compound & symmetry & case & theory & remark & result & measured \\
\hline
Mg2Cd4Se2S3Te & Cm & +3.6% shear strain between [100] and [010] & BLYP & - & calculated smallest direct gap 0.971 eV & - \\
monoclinic HgHO & C2/m, #12 & - & rev-vdW-DF2 & without LO-TO splitting & top optical phonon 4165 cm⁻¹ & - \\
AgHg2AlS4 & I-42m & - & PBEsol & doubtful & hole mass (harmonic mean over directions) 1.106 m_e & - \\
triclinic C$_{17}$H$_{22}$B$_{10}$ & P$\bar{1}$, #2 & at a pressure of 1.5 GPa & r2SCAN+D3(BJ) & - & hole mass (harmonic mean over directions) 3.278 m_e & - \\
trigonal BeCaSbH & P3m1, #156 & - & HSEsol & - & calculated band gap 1.8 eV & - \\
orthorhombic WNb$_3$ & Immm, #71 & - & PET-OMat-S (machine-learned potential) & - & lowest optical phonon at the zone centre (negative if imaginary) 132.4 cm⁻¹ & - \\
monoclinic ordered In$_{1.5}$Ga$_{1.5}$Al$_2$P$_3$Bi$_2$ & Cm, #8 & - & r²SCAN & - & mean distance from the Bi site to its 4 nearest neighbours 2.712 Å & - \\
tetragonal BaTeSe$_2$ & P4mm, #99 & - & PET-OMat-S (machine-learned potential) & without LO-TO splitting & top optical phonon 138 cm⁻¹ & - \\
CH4 & I-43m & at 1 GPa & HSE06+D3 & doubtful: two programs disagree under rVV10 & lattice constant a 4.309 Å & - \\
tetragonal RhW$_5$ & P4/mmm, #123 & - & PBEsol & - & lowest optical phonon at the zone centre (negative if imaginary) 89.23 cm⁻¹ & - \\
WCoRu3 & Cm & -0.5% uniaxial strain along [001] & PBEsol & - & density of states within about 0.2 eV of the Fermi level 0.986 states/eV per atom; energy relative to the unstrained cell 0.362 meV/atom; uniaxial stress, positive in tension -1.612 GPa & - \\
tetragonal AgLaC & P4/nmm, #129 & - & mBEEF & - & energy of formation 0.3 eV per atom & - \\
CaLiSeF & P4/nmm & - & PBEsol & - & lowest optical phonon at the zone centre (negative if imaginary) 91.94 cm⁻¹; mean electronic relative permittivity 4.464; long-wavelength refractive index (mean over directions) 2.113; birefringence (extraordinary less ordinary index) -0.163 & - \\
orthorhombic ordered Ba$_{0.5}$Sr$_{0.5}$ZrO$_3$ & Pmm2, #25 & - & PBEsol & - & density 5.806 g/cm³; mean distance to the nearest neighbour 2.212 Å; lattice constant a 4.156 Å; lattice constant b 8.305 Å; lattice constant c 4.172 Å; mean distance from the Zr site to its 6 nearest neighbours 2.082 Å & - \\
cubic AlCuIrNb & P$\bar{4}$3m, #215 & - & PBEsol+DMFT & - & largest lasting moment of a d shell in the paramagnet 0.055 μB; largest instantaneous moment of a d shell 1.718 μB; mass enhancement of the quasiparticles 1.060 & - \\
InGa3N2As2 & R3m & at 8 GPa & r²SCAN & - & volume 17 Å³ per atom & - \\
cubic BaKP & F$\bar{4}$3m, #216 & - & PBEsol & - & calculated smallest direct gap 1.279 eV & - \\
H4FeO2Cl2 & C2/m & - & PBEsol & - & net moment 0.4 μB per atom & saturation moment per atom = 0.4722 μB (in a saturating field, 4 K, static-field magnetization) \\
orthorhombic RuLaC$_2$ & Cmcm, #63 & [001]–[100] shear strain: +1.5% & r²SCAN & - & mean distance to the nearest neighbour 1.880 Å; shortest distance from Ru to its first shell of neighbours 2.135 Å; longest distance from Ru to its first shell of neighbours 2.171 Å & - \\
orthorhombic NiCe & Cmcm, #63 & +1% strain applied along the [010] axis & WC & - & density of states within about 0.2 eV of the Fermi level 2.521 states/eV per atom; mean Fermi velocity 1.385 10⁵ m/s & - \\
tetragonal Ni$_3$Fe & I4/mmm, #139 & - & r2SCAN+rVV10 & - & calculated band gap 0.0 eV & - \\
SrNiYTaO6 & F-43m & - & PBEsol+SOC & - & calculated band gap 1.0 eV & - \\
Ti2FePd9 & P4/mmm & +1.5% shear strain between [001] and [100] & HSE12s & - & net moment 0.4 μB per atom & - \\
orthorhombic dilithium metasilicate (Li$_2$SiO$_3$) & Cmc2$_1$, #36 & - & HSE06@PBE & - & calculated band gap 7.1 eV & - \\